DFT results

In<sub>3</sub>GaN<sub>3</sub>As (P3m1) by hybrid DFT (HSE06) => theoretical band gap 0.0 eV
Hf<sub>3</sub>Pb<sub>2</sub>CaO<sub>9</sub> (Cmmm) by DSH (remark: doubtful: the k-points may have missed a band edge, or a crossing of bands) => theoretical band gap 5.0 eV
AlTlMgTe<sub>4</sub> (I-4), on the lattice of MgInAlTe4 by hybrid DFT (HSE06) => theoretical band gap 1.2 eV
PtCoMg<sub>4</sub>Ba<sub>2</sub> (Pm) by hybrid DFT (HSE06) => theoretical band gap 0.0 eV
Sn<sub>2</sub>Cd<sub>3</sub>Se<sub>2</sub>Te<sub>3</sub> (C2/m), +0.75% biaxial strain in the (001) plane by HISS => theoretical band gap 0.0 eV
Ru<sub>2</sub>PtNiBa<sub>2</sub>Ge<sub>4</sub> (P-4m2), +1.5% biaxial strain in the (001) plane by DFT-PBEsol => theoretical band gap 0.0 eV
RbRuSe2 (rubidium ruthenium selenide) (C2/c), under 1.5 GPa pressure by hybrid DFT (HSE06) => theoretical band gap 0.0 eV
Pb<sub>2</sub>BaTe<sub>3</sub> (P-3m1), +1% biaxial strain in the (0001) plane by DFT (LDA) => theoretical band gap 1.1 eV
MoNb<sub>11</sub> (Cmmm) by HSE12s => theoretical band gap 0.0 eV
Ga3AlPAs3 (Pmm2), +1.5% uniaxial strain along [100] by hybrid DFT (HSE06) => theoretical band gap 1.9 eV
WV<sub>2</sub>Si<sub>6</sub> (C222), +2% uniaxial strain along [001] by DFT (LDA) => theoretical band gap 0.0 eV
NaBrF<sub>2</sub> (R-3m), at 15 GPa by DFT (r2SCAN) => theoretical band gap 0.9 eV
HfPdAg (I4mm), +1% uniaxial strain along [110] by hybrid DFT (HSE06) => theoretical band gap 0.0 eV
Pt<sub>3</sub>CrS<sub>8</sub> (C2/m) by vdW-DF-cx => theoretical band gap 0.0 eV
LaPtSnSi (Cmcm), on the lattice of LaPtGeSi by hybrid DFT (HSE06) => theoretical band gap 0.0 eV
Zn<sub>2</sub>PtY<sub>3</sub> (P-3m1) by hybrid DFT (HSE06) => theoretical band gap 0.0 eV
SnAuSb (P3m1) by DFT-PBEsol => theoretical band gap 0.0 eV
BiSn<sub>2</sub>Pd<sub>8</sub> (C2/m), +1.6% uniaxial strain along [100], other dimensions held by hybrid DFT (HSE06) => theoretical band gap 0.0 eV
Li4In2Al2Se3S5 (P1), -0.5% biaxial strain in the (100) plane by PBEsol+D3 => theoretical band gap 2.6 eV
Ti<sub>4</sub>N<sub>3</sub>SO (Cm) by DFT-PBEsol => theoretical band gap 0.0 eV
HfGeO<sub>4</sub> (I4<sub>1</sub>/amd) by hybrid DFT (HSE06) => theoretical band gap 6.3 eV
NbF4 (I4/mmm), +3% biaxial strain in the (001) plane by HSE06+D3(BJ) => theoretical band gap 0.0 eV
ordered W<sub>0.5</sub>Mo<sub>0.5</sub>S<sub>2</sub> (P-6m2), P-6m2 order with 0% unlike pairs by rev-vdW-DF2 => theoretical band gap 0.9 eV; vs experimental value: W0.5Mo0.5S2 (alloy, P63/mmc): band gap 1.4 eV (photoluminescence at ambient conditions)
Mg7Ga (P-6m2) by OFR2 => theoretical band gap 0.0 eV
brannerite-type V<sub>2</sub>ZnO<sub>6</sub>, -1.5% biaxial strain in the (010) plane by r2SCAN0 => theoretical band gap 4.5 eV; vs experimental value: unstrained V2ZnO6 (C2/m): band gap 2.09 eV (powder, diffuse reflectance)
C<sub>6</sub>H<sub>4</sub>N<sub>2</sub>Se (P2<sub>1</sub>/c), at 3 GPa by rVV10 => theoretical band gap 2.9 eV
CuAgCa<sub>2</sub>S<sub>2</sub>F<sub>2</sub> (P-4m2) by GW (G0W0@PBE) => theoretical band gap 2.2 eV
Cd<sub>4</sub>Sb<sub>2</sub>Te (I4/mmm) by HSEsol+SOC => theoretical band gap 0.0 eV
Hg7O3Cl2 (Pbcm), +2% biaxial strain in the (001) plane by DSH+SOC => theoretical band gap 2.1 eV
BiGa<sub>2</sub>Sr<sub>2</sub> (Cmmm), on the lattice of Sr2Sn2Bi by hybrid DFT (HSE06) => theoretical band gap 0.0 eV
Mg<sub>3</sub>BN<sub>3</sub> (P4/mmm) by M11 => theoretical band gap 6.2 eV
Zn5CdB2P2O14 (P1) by WC => theoretical band gap 3.0 eV